Simulation summary

compound & symmetry & method & mean atomic volume [Å3/atom] & measured \\
\hline
rhombohedral BNb$_2$S$_2$ & R$\bar{3}$m & PBE & 16.6 & - \\
orthorhombic HfNbSi$_4$ & Amm2 & r2SCAN & 15.6 & - \\
ScAlF6 & Fm-3m & r2SCAN & 13.9 & - \\
orthorhombic AuLiSe & Fddd & r2SCAN+rVV10 & 21.0 & - \\
orthorhombic InNTeZn & Pna2$_1$ & r2SCAN & 20.9 & - \\
Li4LuAs2 & R-3m & r2SCAN+rVV10 & 16.2 & - \\
cubic Cs$_2$F$_6$LiLu & Fm$\bar{3}$m & PBE0 & 17.2 & - \\
BeReN2 & P63mc & r2SCAN & 8.7 & - \\
tetragonal Ni$_2$ScSn$_2$Ta & P$\bar{4}$m2 & r2SCAN & 18.3 & - \\
orthorhombic AgCd$_2$GaS$_4$ & Pmn2$_1$ & r2SCAN+rVV10 & 23.1 & volume = 23.30 Å³/atom (293 K, diffraction) \\
monoclinic AgKO$_2$ & C2/m & r2SCAN & 16.3 & - \\
trigonal Ca$_5$NiSr$_3$ & P3m1 & PBE & 42.2 & - \\